When unstrained WNiO4 (P2/c) is measured, the ordered moment is 2.25 μB (single crystal, for Ni, single-crystal neutron diffraction). At the mBJ level, wolframite-type WNiO4 (-3.6% uniaxial deformation along [001]) shows a largest spin moment on one atom of 1.795 μB.
According to PBE+D3(BJ), VSSe in P3m1 (+0.8% biaxial strain in the (0001) plane) has a spin polarisation near the Fermi level of 1.08 %, an energy relative to the unstrained cell of 0.921 meV/atom and a mean in-plane stress, positive in tension of 1.171 GPa.
At the PBE level, MoW2NbSi8 in P2/m, #10 (+0.5% equibiaxial strain in (010)) shows a density of states within about 0.4 eV of the Fermi level of 0.210 states/eV per atom.
In the lab, CoGa2O4 (Fd-3m) shows an optical gap of 3.55 eV (spinel, single crystal, ellipsometry). At the HSE06 level, CoGa2O4 in Fd-3m (remark: not the ground state) shows a theoretical band gap of 3.3 eV.
At the vdW-DF-cx level, MoCrN2 in Pmm2, #25 (-1.5% equibiaxial strain in (001)) shows a theoretical band gap of 0.0 eV.
At the PBEsol level, InB2N3 in P3m1, #156 (-3.6% uniaxial deformation along [0001], cell otherwise fixed) shows a mean distance to the nearest neighbour of 1.594 Å, a shortest distance from B to its first shell of neighbours of 1.435 Å and a longest distance from B to its first shell of neighbours of 1.714 Å.
At the r²SCAN level, cubic perovskite CdCsBr3 in Pm-3m, #221 shows a bulk modulus of 29 GPa.
According to PBEsol, rock-salt SrTe in Fm-3m, #225 (+3% equibiaxial strain in (001)) has a volume of 38 Å³ per atom.
At the r²SCAN level, InHgPt in P3m1, #156 (P3m1 atomic arrangement with 33% mixed pairs) shows a density of 12.71 g/cm³, a mean distance to the nearest neighbour of 2.743 Å, a lattice constant a of 4.590 Å and a lattice constant c of 10.96 Å.
According to PBEsol, Zn4MgS5 in R3m, #160 (-3% equibiaxial strain in (0001)) has a theoretical band gap of 2.2 eV.
According to PBE, Al12CuIr3 in Pmm2, #25 has a density of states within about 0.4 eV of the Fermi level of 0.263 states/eV per atom.
When TiZrO4 (alloy, Pbcn) is measured, the band gap is 3.65 eV (diffuse reflectance at room temperature). At the HSE06 level, TiZrO4 in P2_1/m, #11 shows a theoretical band gap of 4.6 eV.
According to PBE, an isolated sheet of NbWS2Te2 (remark: doubtful) has a work function of 4.8 eV.
According to HSE06@PBE, BaMg2P2 in P-3m1 (+1.2% biaxial strain in the (10-10) plane) has a theoretical band gap of 1.7 eV.
According to PET-MAD-S 1.6 (machine-learned potential), Hf2CN in P4/mmm (+3% biaxial strain in the (100) plane, other dimensions held) has an energy relative to the unstrained cell of 34.74 meV/atom and a mean in-plane stress, positive in tension of 14.51 GPa.
According to PBEsol, RuTiO4 in Pmn2_1, #31 (-0.75% uniaxial deformation along [001]) (remark: doubtful) has a density of states within about 0.4 eV of the Fermi level of 0.428 states/eV per atom and a spin polarisation near the Fermi level of -5.10 %.
According to PET-OMat-S (machine-learned potential), Hf3PbBa2O9 in P4/mmm, #123 (+0.75% equibiaxial strain in (110)) has a volume of 15 Å³ per atom.
According to SevenNet-0 (machine-learned potential), AlYSc2O6 in P-6m2, #187 has a shear modulus (Hill average) of 52.52 GPa, a Young's modulus (Hill average) of 141.3 GPa, an elastic constant C11 of 219.2 GPa, an elastic constant C12 of 144.1 GPa, an elastic constant C13 of 98.02 GPa and an elastic constant C33 of 247.4 GPa.
According to LDA, VInS2Se2 in P3m1, #156 (remark: doubtful: it includes the strain energy of another functional's geometry) has a formation energy of -0.5 eV per atom.
At the PET-OMAD-S (machine-learned potential) level, Zn3Cd3SSe5 in P3m1, #156 (remark: without LO-TO splitting) shows a highest zone-center phonon frequency of 309 cm⁻¹.
At the r²SCAN level, HfGe3O8 in Immm, #71 shows a volume of 10 Å³ per atom.
According to Stillinger-Weber (force field), Hg2SSe in P3m1, #156 has a shear modulus (Hill average) of 21.27 GPa, a Young's modulus (Hill average) of 57.00 GPa, an elastic constant C11 of 89.71 GPa, an elastic constant C12 of 46.83 GPa, an elastic constant C13 of 42.10 GPa and an elastic constant C33 of 93.48 GPa.
Measurements on unstrained HgS (phase not stated) find a Debye temperature of 152 K (calorimetric, extrapolated to 0 K). At the revPBE level, rock-salt HgS (fixed CdS cell) shows an elastic Debye temperature of 197.0 K.
At the rVV10 level, PtHfS4 in P2/m, #10 (+3% equibiaxial strain in (100)) shows a volume of 22 Å³ per atom.
At the HSE06@PBE level, AlGa2InO6 in Cm, #8 shows a theoretical band gap of 3.8 eV.
According to PBE+D3(BJ), Cd2AsBr in P3m1, #156 has a density of states within about 0.4 eV of the Fermi level of 0.309 states/eV per atom.
According to PBEsol, Mo3W in Cmmm, #65 (-3% uniaxial deformation along [010]) has a lowest optical phonon at the zone centre (negative if imaginary) of 97.69 cm⁻¹.
At the PBEsol level, Al3Cu4Ag3 in P3m1, #156 (+4.5% equibiaxial strain in (0001)) shows a density of states within about 0.2 eV of the Fermi level of 0.280 states/eV per atom and a mean in-plane stress, positive in tension of 6.092 GPa.
According to PBEsol, an isolated sheet of ReMoSe4 (strained +1.5% along both in-plane axes) has a work function of 4.4 eV.
Experimentally, Ge (Fd-3m) at ambient pressure has a volume of 22.63 Å³/atom (298 K, diffraction). According to Tersoff (force field), Ge in Ia-3, #206 (P = 8 GPa) has a volume of 19 Å³ per atom.
At the PBE level, Ga2B3N4P in Imm2, #44 (fixed Al2B3N4P cell) shows a mean electron effective mass of 0.44 electron masses.
Experiment gives InN (P63mc) a formation enthalpy of -4.1 kcal/mol (298.15 K). At the SevenNet-l3i5+D3(BJ) (machine-learned potential) level, w-InN shows a formation energy of 0.0 eV per atom.